rSCAN predicts that tetragonal SSe2TeZn4 (P-42m) (remark: doubtful: it includes the strain energy of another functional's geometry) has an E_form of -0.77 eV per atom.
PET-MAD-S 1.6 (machine-learned potential) predicts that monoclinic S5Se2Sn4Te (Cm) has an E_form of -0.42 eV per atom.
PET-MAD-S 1.6 (machine-learned potential) gives MoTe2 (P21/m) (remark: doubtful: it includes the strain energy of another functional's geometry) an E_form of -0.26 eV per atom. Experiment gives MoTe2 (P21/m) a formation enthalpy of -84 kJ/mol, or -0.2902 eV/atom (powder, 298.15 K, quoted from O'Hare and Hope).
DFT (PBE) gives trigonal AlC3N3Ti8V (P3m1) an E_form of -1.07 eV per atom.
rVV10 predicts that monoclinic Ge4OSSeTe (Pm) has an E_form of -0.42 eV per atom.
r2SCAN meta-GGA predicts that rhombohedral AlGaO3 (R3c) (remark: doubtful: it includes the strain energy of another functional's geometry) has an E_form of -2.66 eV per atom.
DFT (PBE) gives monoclinic Ge3N8Si3 (C2) (remark: doubtful: it includes the strain energy of another functional's geometry) an E_form of -0.41 eV per atom.
DFT-LDA gives tetragonal silver tetrafluoroaurate (AgAuF4) (I4/mcm) (remark: doubtful: it includes the strain energy of another functional's geometry) an E_form of -1.21 eV per atom.